Calculated properties

At the r²SCAN level, rock-salt GeS shows a Voigt–Reuss–Hill shear modulus of 53.70 GPa, a Hill Young's modulus EH of 128.2 GPa, an elastic stiffness c11 of 187.7 GPa, an elastic stiffness c12 of 10.73 GPa, an elastic stiffness c44 of 37.97 GPa and a Poisson's ratio from the Hill-averaged bulk and shear moduli of 0.194.

According to PET-OMat-S (machine-learned potential), half-Heusler TbNiSb has a Voigt–Reuss–Hill shear modulus of 60.30 GPa, a Hill Young's modulus EH of 149.3 GPa, an elastic stiffness c11 of 198.5 GPa, an elastic stiffness c12 of 43.20 GPa, an elastic stiffness c44 of 50.87 GPa and a Poisson's ratio from the Hill-averaged bulk and shear moduli of 0.238.

At the LDA level, antiperovskite Ca3NBi [Pm-3m] shows a Voigt–Reuss–Hill shear modulus of 54.66 GPa, a Hill Young's modulus EH of 128.2 GPa, an elastic stiffness c11 of 139.8 GPa, an elastic stiffness c12 of 28.05 GPa and an elastic stiffness c44 of 53.88 GPa.

At the optB88-vdW level, rhombohedral graphite (C) (started as R-3m (form 1)) shows a Voigt–Reuss–Hill shear modulus of 111.5 GPa, a Hill Young's modulus EH of 270.1 GPa, an energy relative to the diamond cubic phase of 29.36 meV/atom and a Poisson's ratio from the Hill-averaged bulk and shear moduli of 0.211. Measurements on C (diamond, Fd-3m) find a shear modulus of 534.3 GPa (Brillouin scattering), a Young's modulus of 1200 GPa (natural diamond) and a Poisson's ratio of 0.07 (CVD).

According to r²SCAN+D3(BJ), NaCl-type CdS has a Voigt–Reuss–Hill shear modulus of 40.83 GPa, a Hill Young's modulus EH of 105.9 GPa, an energy relative to wurtzite of 46.13 meV/atom, a Poisson's ratio from the Hill-averaged bulk and shear moduli of 0.297, a polycrystalline longitudinal elastic wave velocity vl of 4.841 km s⁻¹ and a polycrystalline shear wave velocity of 2.603 km s⁻¹. Measurements on CdS (P63mc) find a shear modulus of 15 GPa, a Young's modulus of 42 GPa and a longitudinal speed of sound of 4.5 km/s (single crystal, 300 K, piezoelectrically active mode). Measurements on CdS (hexagonal, P63mc) find a Poisson's ratio of 0.38 (293 K, polycrystal average from single-crystal data). Measurements on CdS (hexagonal, class 6mm, P63mc) find a transverse speed of sound of 1800 m/s, or 1.8 km/s (piezoelectrically stiffened shear mode v4D).

According to GGA-PBEsol, Ga4AsPN2 [P-42m] has a Voigt–Reuss–Hill shear modulus of 58.79 GPa, a Hill Young's modulus EH of 150.0 GPa, an elastic stiffness c11 of 171.6 GPa, an elastic stiffness c12 of 80.41 GPa, an elastic stiffness c13 of 84.25 GPa and an elastic stiffness c33 of 160.8 GPa.

According to GGA-PBE, ordered In0.5Ga0.5Sb [P3m1] (remark: doubtful) has a Voigt–Reuss–Hill shear modulus of 22.39 GPa, a Hill Young's modulus EH of 56.49 GPa, an elastic stiffness c11 of 71.16 GPa, an elastic stiffness c12 of 26.01 GPa, an elastic stiffness c13 of 18.70 GPa and an elastic stiffness c33 of 86.15 GPa.

At the GGA-PBE level, LuInN2 [P4/mmm] shows a Voigt–Reuss–Hill shear modulus of 112.8 GPa, a Hill Young's modulus EH of 276.0 GPa, an elastic stiffness c11 of 331.7 GPa, an elastic stiffness c12 of 67.39 GPa, an elastic stiffness c13 of 100.5 GPa and an elastic stiffness c33 of 296.5 GPa.

According to SevenNet-l3i5 (machine-learned potential), Li4TiS3O [Cmc21] has a Voigt–Reuss–Hill shear modulus of 15.85 GPa, a Hill Young's modulus EH of 41.75 GPa, a Poisson's ratio from the Hill-averaged bulk and shear moduli of 0.317, a polycrystalline longitudinal elastic wave velocity vl of 5.378 km s⁻¹, a polycrystalline shear wave velocity of 2.783 km s⁻¹ and a ΘD (elastic) of 361.2 K.

According to PET-OMat-S (machine-learned potential), VNbS4 [P2/m] has a Voigt–Reuss–Hill shear modulus of 52.40 GPa, a Hill Young's modulus EH of 119.4 GPa and a structural energy difference relative to the Cmmm form of -13.60 meV/atom.

According to rVV10, CuH4NiO4 [P-1] has a Voigt–Reuss–Hill shear modulus of 28.21 GPa, a Hill Young's modulus EH of 72.53 GPa, a largest local magnetic moment (spin contribution) of 1.607 μB and a Poisson's ratio from the Hill-averaged bulk and shear moduli of 0.286.

At the PET-OMat-S+D3(BJ) (machine-learned potential) level, In3PAs2 [P63mc] shows a Voigt–Reuss–Hill shear modulus of 26.18 GPa, a Hill Young's modulus EH of 67.87 GPa, an elastic stiffness c11 of 92.02 GPa, an elastic stiffness c12 of 41.68 GPa, an elastic stiffness c13 of 30.55 GPa and an elastic stiffness c33 of 110.5 GPa.

According to GGA-PBE, ordered Ga0.5Al0.5As0.5Sb0.5 [Pmm2] has a Voigt–Reuss–Hill shear modulus of 33.30 GPa and a Hill Young's modulus EH of 82.84 GPa.

At the PET-OMat-S (machine-learned potential) level, ordered InP0.25As0.75 [P3m1] shows a Voigt–Reuss–Hill shear modulus of 26.20 GPa, a Hill Young's modulus EH of 66.83 GPa, an elastic stiffness c11 of 86.36 GPa, an elastic stiffness c12 of 35.95 GPa, an elastic stiffness c13 of 24.99 GPa and an elastic stiffness c33 of 101.9 GPa.

According to PET-OMAD-S (machine-learned potential), rock-salt PbSe has a Voigt–Reuss–Hill shear modulus of 21.63 GPa, a Hill Young's modulus EH of 56.38 GPa, an elastic stiffness c11 of 123.7 GPa, an elastic stiffness c12 of 9.79 GPa, an elastic stiffness c44 of 9.78 GPa and a Poisson's ratio from the Hill-averaged bulk and shear moduli of 0.303. In the lab, it shows a shear modulus of 25.4 GPa, a Young's modulus of 66.9 GPa (clausthalite), a C11 of 123.7 GPa (300 K), a C12 of 19.7 GPa (rock salt, 77.4 K), a C44 of 16 GPa (cubic) and a Poisson's ratio of 0.29 (300 K, ultrasonic pulse-echo).

According to SevenNet-l3i5 (machine-learned potential), half-Heusler VNiSb has a Voigt–Reuss–Hill shear modulus of 42.37 GPa, a Hill Young's modulus EH of 114.2 GPa, an elastic stiffness c11 of 199.4 GPa, an elastic stiffness c12 of 86.83 GPa, an elastic stiffness c44 of 34.99 GPa and a Poisson's ratio from the Hill-averaged bulk and shear moduli of 0.347.

At the r²SCAN level, AgTlSe [Pnma] shows a Voigt–Reuss–Hill shear modulus of 13.17 GPa, a Hill Young's modulus EH of 36.00 GPa, a Poisson's ratio from the Hill-averaged bulk and shear moduli of 0.367, a polycrystalline longitudinal elastic wave velocity vl of 2.677 km s⁻¹ and a polycrystalline shear wave velocity of 1.227 km s⁻¹.

According to SevenNet-0 (machine-learned potential), ordered AlP0.25As0.75 [Cm] has a Voigt–Reuss–Hill shear modulus of 36.59 GPa, a Hill Young's modulus EH of 94.70 GPa, a Poisson's ratio from the Hill-averaged bulk and shear moduli of 0.294, an empirical Vickers hardness estimate of 5.525 GPa, a polycrystalline longitudinal elastic wave velocity vl of 6.153 km s⁻¹ and a polycrystalline shear wave velocity of 3.323 km s⁻¹.

At the GGA-PBE level, ordered Na0.5Li0.5BiO3 [R3] shows a Voigt–Reuss–Hill shear modulus of 56.09 GPa, a Hill Young's modulus EH of 138.2 GPa, an elastic stiffness c11 of 154.1 GPa, an elastic stiffness c12 of 45.77 GPa and an elastic stiffness c13 of 55.75 GPa.

According to SevenNet-0 (machine-learned potential), bcc Fe has a Voigt–Reuss–Hill shear modulus of 55.55 GPa, a Hill Young's modulus EH of 139.6 GPa, an elastic stiffness c11 of 120.8 GPa, an elastic stiffness c12 of 83.14 GPa and an elastic stiffness c44 of 110.1 GPa. When Fe (Im-3m) is measured, the shear modulus is 81.6 GPa (bcc), the Young's modulus is 206 GPa (commercially pure), the C11 is 228 GPa (single crystal, 298 K, adiabatic), the C12 is 134.7 GPa (α, single crystal) and the C44 is 112 GPa (bcc, extrapolated to 0 K).

At the PET-MAD-S 1.6+D3(BJ) (machine-learned potential) level, ordered AlSe0.5S0.5 [P-6m2] shows a Voigt–Reuss–Hill shear modulus of 14.25 GPa, a Hill Young's modulus EH of 35.93 GPa, an elastic stiffness c11 of 108.9 GPa, an elastic stiffness c12 of 32.78 GPa, an elastic stiffness c13 of 7.39 GPa and an elastic stiffness c33 of 14.46 GPa.

At the MACE-MPA-0 (machine-learned potential) level, ordered Mg0.6Zn0.4O [R-3m] shows a Voigt–Reuss–Hill shear modulus of 81.28 GPa, a Hill Young's modulus EH of 208.4 GPa, an elastic stiffness c11 of 292.1 GPa, an elastic stiffness c12 of 98.63 GPa, an elastic stiffness c13 of 85.76 GPa and an elastic stiffness c33 of 309.6 GPa.

At the r²SCAN+SOC level, TaP [I41md] shows a Voigt–Reuss–Hill shear modulus of 125.1 GPa, a Hill Young's modulus EH of 313.8 GPa, an elastic stiffness c11 of 372.7 GPa, an elastic stiffness c12 of 166.6 GPa, an elastic stiffness c13 of 136.4 GPa and an elastic stiffness c33 of 307.6 GPa.

According to GGA-PBE, wurtzite GaAs has a Voigt–Reuss–Hill shear modulus of 39.93 GPa, a Hill Young's modulus EH of 98.16 GPa, an elastic stiffness c11 of 119.6 GPa, an elastic stiffness c12 of 37.56 GPa and an elastic stiffness c13 of 22.87 GPa. As measured, GaAs (F-43m) has a shear modulus of 47 GPa (polycrystal, 298 K) and a Young's modulus of 117 GPa.

At the PET-OMAD-S (machine-learned potential) level, Hf5Al2C3 [R-3m] shows a Voigt–Reuss–Hill shear modulus of 96.99 GPa, a Hill Young's modulus EH of 235.9 GPa, an elastic stiffness c11 of 280.1 GPa, an elastic stiffness c12 of 78.86 GPa, an elastic stiffness c13 of 73.87 GPa and an elastic stiffness c33 of 237.5 GPa.

According to SevenNet-l3i5 (machine-learned potential), RuPtCu2Al8 [C2] has a Voigt–Reuss–Hill shear modulus of 20.81 GPa and a Hill Young's modulus EH of 58.84 GPa.

At the SevenNet-0 (machine-learned potential) level, Y4ZnP4O [P-43m] shows a Voigt–Reuss–Hill shear modulus of 39.89 GPa, a Hill Young's modulus EH of 104.0 GPa, an elastic stiffness c11 of 132.5 GPa, an elastic stiffness c12 of 66.23 GPa and an elastic stiffness c44 of 45.15 GPa.

At the PET-OMat-S (machine-learned potential) level, YZn4Al8 [I4/mmm] shows a Voigt–Reuss–Hill shear modulus of 14.72 GPa, a Hill Young's modulus EH of 41.37 GPa, an elastic stiffness c11 of 87.90 GPa, an elastic stiffness c12 of 63.70 GPa, an elastic stiffness c13 of 63.41 GPa and an elastic stiffness c33 of 102.3 GPa.

At the MACE-MPA-0 (machine-learned potential) level, rock-salt NbC [Fm-3m] shows a Voigt–Reuss–Hill shear modulus of 176.4 GPa, a Hill Young's modulus EH of 450.1 GPa, an elastic stiffness c11 of 663.5 GPa, an elastic stiffness c12 of 170.2 GPa, an elastic stiffness c44 of 140.6 GPa and a Poisson's ratio from the Hill-averaged bulk and shear moduli of 0.276. Experimentally, NbC (Fm-3m) has a shear modulus of 188 GPa (B1, 300 K), a Young's modulus of 488 GPa (room-temperature experiment of Brown et al. 1966), a C11 of 620 GPa (rock salt, single crystal), a C12 of 200 GPa (rock salt, single crystal), a C44 of 150 GPa (rock salt, single crystal) and a Poisson's ratio of 0.21 (fcc).

At the PET-OMat-S (machine-learned potential) level, V5C2N3 [R-3m] shows a Voigt–Reuss–Hill shear modulus of 160.6 GPa, a Hill Young's modulus EH of 405.2 GPa, an elastic stiffness c11 of 489.6 GPa, an elastic stiffness c12 of 170.0 GPa, an elastic stiffness c13 of 190.3 GPa and an elastic stiffness c33 of 468.8 GPa.

According to PET-OMat-S (machine-learned potential), WPt6Al6 [Cm] has a Voigt–Reuss–Hill shear modulus of 56.85 GPa, a Hill Young's modulus EH of 150.8 GPa, a Poisson's ratio from the Hill-averaged bulk and shear moduli of 0.326, a polycrystalline longitudinal elastic wave velocity vl of 4.312 km s⁻¹, a polycrystalline shear wave velocity of 2.190 km s⁻¹ and a ΘD (elastic) of 288.0 K.

According to PET-OMat-S (machine-learned potential), YGa3 [Pm-3m] has a Voigt–Reuss–Hill shear modulus of 32.18 GPa, a Hill Young's modulus EH of 81.99 GPa, an elastic stiffness c11 of 105.5 GPa, an elastic stiffness c12 of 37.94 GPa, an elastic stiffness c44 of 31.15 GPa and a Poisson's ratio from the Hill-averaged bulk and shear moduli of 0.274.